According to GGA-PBEsol, Ti2O3 [R-3c] (at 15 GPa) has a lattice constant a of 4.953 Å, a c lattice constant of 13.58 Å, a density of 4.961 g/cc, a mean nearest-neighbour (NN) spacing of 1.955 Å and a mean distance d_avg of the 6 nearest atoms from the Ti site of 1.991 Å. In the lab, Ti2O3 (R-3c) at ambient pressure shows a = 5.16, c = 13.57 Å. In the lab, Ti2O3 (hexagonal, R-3c) at ambient pressure shows a density of 4.6 g/cm³ (theoretical density).

At the GGA-PBE level, monoclinic GaIn₃N₄ [Pm, monoclinic] (-1% biaxial strain in the (001) plane) shows a lattice constant a of 5.601 Å, a b lattice parameter of 3.449 Å, a c lattice constant of 6.114 Å, a density of 6.611 g/cc, a mean nearest-neighbour (NN) spacing of 2.067 Å and a shortest N–neighbor distance in the first coordination shell of 1.960 Å.

According to GGA-PBEsol, a sheet of LaYGeI₂ has a lattice constant a of 4.297 Å, a mean nearest-neighbour (NN) spacing of 3.044 Å and a vertical height h between the lowest and highest atoms of 7.238 Å.

At the GGA-PBE level, tetragonal YSc₃In₃N₇ [I4mm, tetragonal] shows a lattice constant a of 3.305 Å, a c lattice constant of 32.53 Å, a density of 6.226 g/cc, a mean nearest-neighbour (NN) spacing of 2.275 Å, a shortest In–neighbor distance in the first coordination shell of 2.312 Å and a maximum first-shell In–neighbour separation r_max of 2.365 Å.

At the GGA-PBE level, orthorhombic TiVGe₄ [F222, orthorhombic] (-1.6% uniaxial strain along [100]) shows a lattice constant a of 4.904 Å, a b lattice parameter of 8.558 Å, a c lattice constant of 8.772 Å, a density of 7.024 g/cc, a mean nearest-neighbour (NN) spacing of 2.611 Å and a shortest Ti–neighbor distance in the first coordination shell of 2.611 Å.

At the GGA-PBE level, orthorhombic TiMo₂Co₂Si₃ [Cmcm, orthorhombic] shows a lattice constant a of 3.511 Å, a b lattice parameter of 9.960 Å, a c lattice constant of 12.16 Å, a density of 6.901 g/cc, a mean nearest-neighbour (NN) spacing of 2.349 Å and a shortest Mo–neighbor distance in the first coordination shell of 2.559 Å.

At the r²SCAN level, orthorhombic Ta₂AsP [Imm2, orthorhombic] (-3% biaxial strain in the (001) plane) shows a lattice constant a of 3.264 Å, a b lattice parameter of 3.300 Å, a c lattice constant of 11.94 Å, a density of 12.09 g/cc, a mean nearest-neighbour (NN) spacing of 2.523 Å and a shortest P–neighbor distance in the first coordination shell of 2.509 Å.

At the PBE+U level, orthorhombic Rb₂KMn₂O₄ [Cmcm, orthorhombic] shows a lattice constant a of 6.371 Å, a b lattice parameter of 10.34 Å and a c lattice constant of 11.00 Å.

According to GGA-PBEsol, rhombohedral SnGeSTe [R3m, rhombohedral] has a lattice constant a of 4.112 Å, a c lattice constant of 20.53 Å, a density of 5.815 g/cc and a mean nearest-neighbour (NN) spacing of 2.791 Å.

At the GGA-PBEsol level, tetragonal In₂AlNSb₂ [I4̄m2, tetragonal] shows a lattice constant a of 4.121 Å, a c lattice constant of 17.96 Å, a density of 5.598 g/cc, a mean nearest-neighbour (NN) spacing of 2.450 Å, a shortest Al–neighbor distance in the first coordination shell of 2.616 Å and a maximum first-shell Al–neighbour separation r_max of 2.616 Å.

At the r²SCAN level, cubic K₃NaO₂ [Pn3̄m, cubic] (at 4 GPa) shows a lattice constant a of 6.025 Å, a density of 2.616 g/cc, a mean nearest-neighbour (NN) spacing of 2.609 Å and a mean distance d_avg of the 4 nearest atoms from the Na site of 2.609 Å.

At the GGA-PBE level, monoclinic SrAl₆HfO₁₂ [C2, monoclinic] (-1.5% biaxial strain in the (001) plane) shows a lattice constant a of 10.21 Å, a b lattice parameter of 8.995 Å, a c lattice constant of 5.916 Å, a density of 4.156 g/cc, a mean nearest-neighbour (NN) spacing of 1.809 Å and a shortest O–neighbor distance in the first coordination shell of 1.703 Å.

At the GGA-PBEsol level, Hf3NbO8 [Pm-3m] shows a lattice constant a of 5.022 Å, a density of 9.915 g/cc, a mean nearest-neighbour (NN) spacing of 2.166 Å, a shortest O–neighbor distance in the first coordination shell of 2.162 Å and a maximum first-shell O–neighbour separation r_max of 2.179 Å.

At the GGA-PBEsol level, orthorhombic SrCaTiSnO₆ [Pmmm, orthorhombic] (at 10 GPa) shows a lattice constant a of 3.897 Å, a b lattice parameter of 5.487 Å, a c lattice constant of 5.503 Å, a density of 5.508 g/cc, a mean nearest-neighbour (NN) spacing of 2.082 Å and a shortest Sr–neighbor distance in the first coordination shell of 2.743 Å.

According to GGA-PBE, TaNb2V2N5 [R3m] has a lattice constant a of 3.043 Å, a c lattice constant of 37.37 Å, a density of 8.953 g/cc, a mean nearest-neighbour (NN) spacing of 2.138 Å, a shortest Ta–neighbor distance in the first coordination shell of 2.171 Å and a maximum first-shell Ta–neighbour separation r_max of 2.174 Å.

According to GGA-PBE, ZrWSe5 [I4mm] (at 1.5 GPa) has a lattice constant a of 6.864 Å, a c lattice constant of 11.75 Å, a density of 4.018 g/cc, a mean nearest-neighbour (NN) spacing of 2.399 Å, a shortest Zr–neighbor distance in the first coordination shell of 2.479 Å and a maximum first-shell Zr–neighbour separation r_max of 2.552 Å.

At the GGA-PBEsol level, rhombohedral Sr₂N [R3̄m, rhombohedral] (-0.5% uniaxial strain along [0001]) (remark: doubtful: the cell may not be fully relaxed) shows a lattice constant a of 3.800 Å, a density of 3.667 g/cc, a mean nearest-neighbour (NN) spacing of 2.582 Å, a shortest N–neighbor distance in the first coordination shell of 2.582 Å, a maximum first-shell N–neighbour separation r_max of 2.582 Å and a ⟨ε⊥⟩ of 0.045 %. In the lab, unstrained Sr2N (R-3m) shows a = 3.85 Å and a density of 3.547 g/cm³ (X-ray).

According to r²SCAN, orthorhombic IrPtGe₂ [Pmn2₁, orthorhombic] (at 3 GPa) has a lattice constant a of 3.659 Å, a b lattice parameter of 5.533 Å, a c lattice constant of 6.194 Å, a density of 14.10 g/cc, a mean nearest-neighbour (NN) spacing of 2.464 Å and a shortest Ir–neighbor distance in the first coordination shell of 2.477 Å.

At the GGA-PBEsol level, orthorhombic GeSi₃ [Pmm2, orthorhombic] (at 1 GPa) shows a lattice constant a of 3.877 Å, a b lattice parameter of 11.63 Å, a c lattice constant of 5.466 Å, a density of 3.171 g/cc, a mean nearest-neighbour (NN) spacing of 2.358 Å and a shortest Si–neighbor distance in the first coordination shell of 2.343 Å.

According to GGA-PBEsol, monoclinic BaSr₃F₈ [C2/m, monoclinic] has a lattice constant a of 13.73 Å, a b lattice parameter of 4.141 Å, a c lattice constant of 7.187 Å, a density of 4.555 g/cc, a mean nearest-neighbour (NN) spacing of 2.504 Å and an angle between the a and c axes of the conventional cell of 99.88 °.

At the GGA-PBE level, cubic GaSn₃ [Fm3̄m, cubic] shows a lattice constant a of 7.484 Å, a density of 6.747 g/cc, a mean nearest-neighbour (NN) spacing of 3.241 Å, a shortest Sn–neighbor distance in the first coordination shell of 3.241 Å and a maximum first-shell Sn–neighbour separation r_max of 3.241 Å.

According to PBE+U, rhombohedral NaMn₃Fe₂O₈ [R3m, rhombohedral] has a lattice constant a of 6.150 Å and a c lattice constant of 14.77 Å.

According to r²SCAN, rhombohedral ZnSnN₂ [R3m, rhombohedral] (-2% biaxial strain in the (0001) plane) has a lattice constant a of 3.323 Å, a c lattice constant of 16.63 Å, a density of 6.641 g/cc, a mean nearest-neighbour (NN) spacing of 2.030 Å, a shortest Zn–neighbor distance in the first coordination shell of 2.007 Å and a maximum first-shell Zn–neighbour separation r_max of 2.103 Å.

At the GGA-PBE level, tetragonal Sc₂In₂AlN₅ [I4mm, tetragonal] shows a lattice constant a of 3.207 Å, a c lattice constant of 22.60 Å, a density of 5.952 g/cc, a mean nearest-neighbour (NN) spacing of 2.159 Å, a shortest N–neighbor distance in the first coordination shell of 2.059 Å and a maximum first-shell N–neighbour separation r_max of 2.560 Å.